First-principles data

compound, symmetry, theory, remark, result, experiment
LuAlO3, R-3c, r²SCAN, -, number of electrons in occupied 2p states per O atom 5.1; mean energy of the filled oxygen 2p states measured from the valence band edge -2.45 eV, -
C₁₆H₁₃BrN₄O₄S, "P1̄, #2", r2SCAN+rVV10, -, energy separation ΔE to the next valence band 0.02 eV, -
PbBeCrF₆, "P1, #1", r2SCAN+U shifted to the HSE06 gap, -, optical absorption edge at 1 μm⁻¹ (direct transitions only) 4.05 eV; theoretical blueshift of the absorption onset from the bandgap 0.12 eV; optical absorption edge at 10 μm⁻¹ (direct transitions only) 7.61 eV; direct-transition absorption coefficient α(589 nm) 0.00 per μm; theoretical maximum power conversion efficiency of a 0.5 μm thick solar cell from direct absorption 0.0 %, -
YRh₂Sn, "Fm3̄m, #225", r²SCAN, -, average spin moment per Rh atom including induced moments 0.37 μB, -
CaLaRh₂N₂, "P4̄m2, #115", r²SCAN, -, interband contribution to ε2 at 3 eV 5.7; interband contribution to ε2 at 5 eV 5.2, -
Sr₂RuPdN, "P4/mmm, #123", r²SCAN, elastically unstable, mass per unit volume 6.14 g/cc, -
La3Ag9Au2, Immm, r²SCAN, -, resistivity–mean free path product along the worst axis 28.3 ×10⁻¹⁶ Ω m², -
La₃Cu₂Zn, "Cmmm, #65", r²SCAN, -, electric field gradient Vzz at Cu -1.22 ×10²¹ V/m²; η of the EFG at Cu 0.05; size of the Cu NMR quadrupolar coupling CQ 6.47 MHz; frequency of the uppermost Cu NQR line 3.24 MHz; electric field gradient Vzz at Zn 1.03 ×10²¹ V/m²; η of the EFG at Zn 0.41, -
V₂Ni₃Ge, "P6₃/mmc, #194", r²SCAN, -, shortest Ni–Ni distance 2.30 Å; shortest Ni–Ge distance 2.33 Å; shortest V–V distance 2.68 Å, -
Mg₁₄CoCrO₁₆, "P4/mmm, #123", r2SCAN+U, -, "bare plasma frequency ωpl 1.24 eV; root-mean-square Fermi velocity 3.55 ×10⁵ m/s; λ × ρ0 137 ×10⁻¹⁶ Ω m²; minimum unscreened plasma frequency 0.03 eV; ωp,max 2.15 eV; product of resistivity and electron mean free path along the most favourable axis 45.8 ×10⁻¹⁶ Ω m²", -
Nd₂InGe₂, "P4/mbm, #127", r²SCAN, -, atomic volume 25 Å³/atom, volume 24.30 Å³/atom (diffraction)
NbSeS, "R3m, #160", r2SCAN+rVV10 shifted to the HSE06 gap, -, refractive index at 589 nm (E ⊥ c) 3.08; refractive index n in the crystallographic c direction at λ = 589 nm 2.67, -
Na2SnS2F2, C2/m, r²SCAN, -, "m*h,b 0.25 m_e; effective mass of holes at an angle of 10° to [101̄] 4.8 m_e; effective mass of holes at an angle of 28° to [101] 14 m_e", -
CsSmO2, P63/mmc, GW (G0W0@r2SCAN), 4f levels left out, theoretical band-gap energy 4.9 eV, -
Cu₂ZrTeS₂, "C2/m, #12", r²SCAN, -, electric field gradient Vzz at Zr 4.39 ×10²¹ V/m²; η of the EFG at Zr 0.70; size of the Zr NMR quadrupolar coupling CQ 18.7 MHz; frequency of the uppermost Zr NQR line 5.19 MHz; electric field gradient Vzz at Te -11.9 ×10²¹ V/m²; η of the EFG at Te 0.57, -
NaSrAg₂Te₄, "I4mm, #107", r2SCAN+rVV10, -, real permittivity ε′ at 633 nm 1.6; imaginary part of the dielectric function at 633 nm 1.2, -